First-principles data

CdHgTe2 in #160, -0.5% axial strain in the [1-100] direction
functional: DFT-PBEsol
lattice constant a: 4.590 Å
lattice constant c: 45.05 Å
density: 6.862 g/cm³
mean distance to the nearest neighbour: 2.814 Å
shortest distance from Hg to its first shell of neighbours: 2.815 Å
longest distance from Hg to its first shell of neighbours: 2.824 Å

Si2C3 in #160
functional: SCAN
density of states within about 0.2 eV of the Fermi level: 0.142 states/eV per atom

BaSrNb2O6 in #123, (001) in-plane biaxial strain of -2.25%
functional: BLYP
remark: doubtful: it includes the strain energy of another functional's geometry
energy relative to the unstrained cell: 49.50 meV/atom

AgAlS2 in R3m
functional: DFT-PBEsol
density: 4.594 g/cm³
mean distance to the nearest neighbour: 2.395 Å
lattice constant a: 3.501 Å
lattice constant c: 20.33 Å
shortest distance from Ag to another atom: 2.377 Å
experiment: AgAlS2 (chalcopyrite, I-42d): density = 3.94 g/cm³

zinc-blende aluminium arsenide
functional: DFT-r2SCAN
volume: 22.9 Å³ per atom
experiment: volume = 22.67 Å³/atom (diffraction)

bismuth sulphide (Bi2S3), sheet, uniaxial ε = +1.5% along the shortest lattice translation
functional: DFT-PBE
mean electron effective mass: 0.15 electron masses

nickel tungsten oxide (NiWO4) in #13, -1.2% axial strain in the [100] direction
functional: DFT-PBE
remark: doubtful
hole mass (harmonic mean over directions): 2.358 m_e

SbB5N6 in R32
functional: DFT-PBEsol
remark: doubtful: it includes the strain energy of another functional's geometry
formation energy: -0.51 eV per atom

In2Al4NAs5 in #156
functional: GFN1-xTB (tight binding)
lowest optical phonon at the zone centre (negative if imaginary): -31.10 cm⁻¹

α-caesium chloride in #221, +1.5% (001) biaxial strain, out-of-plane dimension fixed
functional: DFT (LDA)
energy relative to the unstrained cell: 2.401 meV/atom
mean in-plane stress, positive in tension: 0.835 GPa

Tl2CsScF6 in #87
functional: DFT-r2SCAN
mean electron effective mass: 0.54 electron masses

InGaAl6N8 in #6, +2.4% axial strain in the [010] direction
functional: DFT-PBEsol
energy relative to the unstrained cell: 5.389 meV/atom
uniaxial stress, positive in tension: 6.483 GPa

HgZnTe2 in #166
functional: DFT (LDA)
volume: 24.7 Å³ per atom

Pd4Au3Ag2Sn3 in #164, (11-20) in-plane biaxial strain of +1.2%
functional: DFT-r2SCAN
lattice constant a: 4.655 Å
lattice constant c: 11.56 Å
density: 12.33 g/cm³
mean distance to the nearest neighbour: 2.772 Å
shortest distance from Ag to its first shell of neighbours: 2.799 Å
longest distance from Ag to its first shell of neighbours: 3.343 Å

WMoTe4, sheet
functional: DFT-PBEsol
remark: doubtful
mean electron effective mass: 0.47 electron masses

InGaSSe in #156
functional: PBE+D3(BJ)
lattice constant a: 3.817 Å
lattice constant c: 16.00 Å
density: 4.861 g/cm³
mean distance to the nearest neighbour: 2.505 Å